Computed values

Zr2Fe3Ge (P63/mmc); PBEsol; bulk modulus: 178 GPa
keutschite (AgCu2AsS4); r2SCAN; energy of the cheapest swap of two unlike atoms: 0.21 eV
Ca4ZrN4 (P-1); r2SCAN; density: 3.35 g/cm³; energy above competing phases: -7 meV/atom; cohesive energy: 5.01 eV/atom
TlNbOI4 (C2), carriers: holes; HSE06 with spin-orbit coupling where it matters, at 300 K; density-of-states mass of the holes in HSE06: 0.55 mₑ
CdGaSbTe (I212121); derived from HSE06, and from the study of doping limits (r²SCAN+rVV10, against HSE06's band edges); span between the two doping limits: 0.87 eV
Mg8Hg16Cd7ZnS32 (I-42m); HSEsol; calculated band gap with spin-orbit coupling: 1.66 eV; density: 5.71 g/cm³; energy above competing phases: 20 meV/atom
Y3Pd2Au3 (P-62m); r2SCAN; energy of formation: -0.92 eV per atom
Y3Au4Al7 (C2/m), (100) surface plane; r2SCAN; work function: 3.65 eV
Th4Pd15Zn (P4/mmm); r2SCAN; bulk modulus: 150 GPa
Sr3Ga3TaSi2O14 (STGS) (P321), copper at an interstitial site (Cu_i); r²SCAN, against HSE06's band edges; defect's donor level, below the conduction-band bottom: 1.03 eV; defect's deepest level, from the nearer band edge: 2.29 eV; defect's acceptor level, above the valence-band top: 4.78 eV
AgMg2InTe4 (I-42m); HSE06 with spin-orbit coupling where it matters, at 300 K; density-of-states mass of the holes in HSE06: 1.04 mₑ
MgZnS2 (P-4m2), (100) surface; r2SCAN; surface energy: 0.60 J/m²
N2S3O5 (P21/c); r²SCAN+rVV10; volume: 13.9 Å³ per atom
ZrS (zirconium monosulfide) (P63/mmc); r²SCAN+rVV10; volume: 17.6 Å³ per atom [observed: ZrS (P4/nmm): volume = 19.88 Å³/atom (diffraction)]
Ag2MgSiTe4 (I-42m), (001) surface plane; the study of adsorption in HSE06 (starting from r²SCAN+rVV10's structures); adsorption energy of H by HSE06: 1.06 eV
Hf4CuGe4 (C2/m), (11-2) surface plane; PET-MAD, on structures that it relaxed and DFT didn't (remark: on (11−2), with the saddle 0.50 eV below the gas); barrier to splitting gaseous H2O by a learned potential, which relaxed the structures: 0.00 eV
MnCuGa (P63/mmc), (10-13) surface plane; r2SCAN; work function: 4.18 eV
Ba4In2Te2Se5 (P4/mbm); r²SCAN+rVV10; density: 5.65 g/cm³; energy above competing phases: -13 meV/atom; cohesive energy: 4.24 eV/atom
Cs10BiAsS8Cl4 (Imm2), (100) surface; r2SCAN; surface energy: 0.22 J/m²
Sc9Sb5O5 (P4/n), (100) surface; r2SCAN (remark: on (100), with the saddle 0.03 eV below the gas); barrier to splitting gaseous H2 in r2SCAN: 0 eV
W7Mo24Pt (Fm-3m), (210) surface; PBEsol; surface energy: 3.46 J/m²
orthorhombic Ti2NbAl, (221) surface plane; r2SCAN; work function: 4.31 eV
Tl7AgSn8P8S32 (P1); HSEsol; calculated band gap with spin-orbit coupling: 2.10 eV; density: 4.56 g/cm³; energy above competing phases: 14 meV/atom
CsGd2Ag3Te5 (Cmcm); r2SCAN; energy of formation: -1.05 eV per atom
YNiBC (P4/nmm); r2SCAN; density: 5.88 g/cm³; energy above competing phases: -23 meV/atom; cohesive energy: 6.25 eV/atom; states at Fermi level: 0.17 per eV per atom
KPt3Ga2 (P6/mmm); r2SCAN; net moment: 0.00 μB per atom
Nb3Rh7 (C2/m); r²SCAN+rVV10; elongation of the equilibrium shape: 1.04; flatness of the equilibrium shape: 1.03; share of the equilibrium shape on its main form of face: 24 %; mean surface energy of the equilibrium shape: 2.888 J/m²; formation energy of a 5 nm particle: -0.206 eV per atom; sphericity of the equilibrium shape: 0.95
Ca2MnAlO5 (Ima2), (011) surface plane; r2SCAN; surface energy: 1.43 J/m²
TiTaB3 (Cmcm); r2SCAN; bulk modulus: 279 GPa
CrOCl (Pmmn); r²SCAN+rVV10; shear modulus: 36 GPa; Young's modulus: 87 GPa
ZrPd5Ge (P4/mmm); r2SCAN; bulk modulus: 172 GPa
Ca2AgZn (P4/mmm), (110) surface plane; r²SCAN+rVV10; surface energy: 0.81 J/m²